First-principles data

MgO6Zn5 in P-3m1, No. 164, pressure: 6 GPa by vdW-DF-cx → average volume per atom 9.4 Å³/atom
Si2Sn in I41/amd, No. 141 by PBEsol0 → calculated energy band gap 1.20 eV
N2O2S3 in C2/c, No. 15, pressure: 2 GPa by rVV10 → calculated minimum direct band gap 1.236 eV
HIOSr in P63mc, No. 186, pressure: 6 GPa by HSE06+BSE → n at 589 nm including e–h interaction 2.069
AgAuCuIn in I-4m2, No. 119 by r2SCAN+rVV10 → calculated energy band gap 0.00 eV
SrLaPSe in R3m by r2SCAN meta-GGA → lowest zone-centre optic mode frequency (negative when imaginary) 93.91 cm^-1, ⟨ε_∞⟩ 7.285, orientationally averaged refractive index in the long-wavelength limit 2.699
CaPd2Sn in P4/mmm, No. 123 by PET-OMat-S (machine-learned potential) → formation enthalpy -0.66 eV atom⁻¹
Ag2In2LaMg in P-3m1, No. 164 by optB86b-vdW → calculated energy band gap 0.00 eV
MgGa2HfO6 in R3, -1.2% uniaxial strain along [11-20] by r2SCAN meta-GGA → average volume per atom 10.4 Å³/atom
As2Ga3N in P3m1, No. 156, ε_biax = +2.4% in the (10-10) plane by MACE-MPA-0 (machine-learned potential) → lowest zone-centre optic mode frequency (negative when imaginary) 55.55 cm^-1
half-Heusler TiPtGe in F-43m, at 6 GPa by ωB97X → calculated minimum direct band gap 6.917 eV
In4Bi in P-3m1 by BEEF-vdW → formation enthalpy 0.02 eV atom⁻¹
PTe in I4/mmm by DFT-LDA → calculated energy band gap 0.00 eV
FeCoNi in I4mm by DFT (PBEsol) → magnetic moment 1.61 Bohr magnetons per atom [experiment: Fe0.333Co0.333Ni0.333 (alloy, Fm-3m): saturation moment per atom 1.702 μB (5 K, SQUID magnetometry)]
Rb2AgZrOF5 in I4mm, on the lattice of Rb2NaZrOF5 by r2SCAN meta-GGA → lowest zone-centre optic mode frequency (negative when imaginary) -90.69 cm^-1, ⟨ε_∞⟩ 2.598, orientationally averaged refractive index in the long-wavelength limit 1.612, Δn (n_e − n_o) 0.084
In in P63/mmc, No. 194, P63/mmc symmetry prior to optimization by HSE06 hybrid DFT (remark: doubtful: it includes the strain energy of another functional's geometry) → relative energy vs. the I4/mmm polymorph 1.56 meV atom⁻¹
ordered Sc0.25Ga0.25Al0.5N in Cmmm, No. 65, -0.75% uniaxial strain parallel to [100] by HSE06 hybrid DFT → lowest zone-centre optic mode frequency (negative when imaginary) 193.7 cm^-1
CsInSe in Cmcm, No. 63 by HSE06 hybrid DFT (remark: without LO-TO splitting) → highest-frequency Γ mode without LO–TO splitting 176 cm^-1
CMgN2 in R-3m, No. 166, +1% uniaxial strain parallel to [0001] by HSE06 hybrid DFT → calculated energy band gap 5.02 eV
In3Ga5Sb8 in I-4m2 by HSE06 hybrid DFT → average electron effective mass 0.03 m_e
ordered YInSe1.5S1.5 in Cm, No. 8 by BEEF-vdW → average electron effective mass 0.21 m_e
AlGaInN3 in P3m1, No. 156, pressure: 5 GPa by r2SCANh → calculated minimum direct band gap 1.957 eV
MnRhSiTi in F-43m, No. 216 by optB88-vdW (remark: without LO-TO splitting) → highest-frequency Γ mode without LO–TO splitting 293 cm^-1
Sn3Ge5 in Pmm2 by SCAN → density of states N(E) averaged over approximately E_F ± 0.2 eV 0.067 states/eV per atom
BaCd3Se4 in P63/mmc by MACE-MPA-0 (machine-learned potential) → lowest zone-centre optic mode frequency (negative when imaginary) -39.84 cm^-1
IrP4Rh3S4 in R3, No. 146 by SCAN (remark: doubtful: it includes the strain energy of another functional's geometry) → formation enthalpy -0.88 eV atom⁻¹
Cs2F6PbZn in Fm-3m, No. 225 by optB88-vdW → calculated minimum direct band gap 5.066 eV
AsLaPRu2 in I4mm, No. 107 by DFT-LDA → density of states N(E) averaged over approximately E_F ± 0.2 eV 0.516 states/eV per atom
ZrWS2Te2 in P3m1, at 6 GPa by r2SCAN+rVV10 → lowest zone-centre optic mode frequency (negative when imaginary) 34.18 cm^-1
Mo2NbTi in Pm, No. 6 by r2SCAN meta-GGA → intrinsic resistivity at 300 K 18.2 μΩ·cm
ordered Cd0.25Hg0.25Zn0.5S in Cm, No. 8 by HSE06 hybrid DFT → shortest Hg–neighbor distance in the first coordination shell 2.536 Å, largest Hg–ligand distance in the first coordination shell 2.547 Å
Ti5W in P4/mmm, No. 123 by r2SCAN+SOC → density of states N(E) averaged over approximately E_F ± 0.2 eV 1.812 states/eV per atom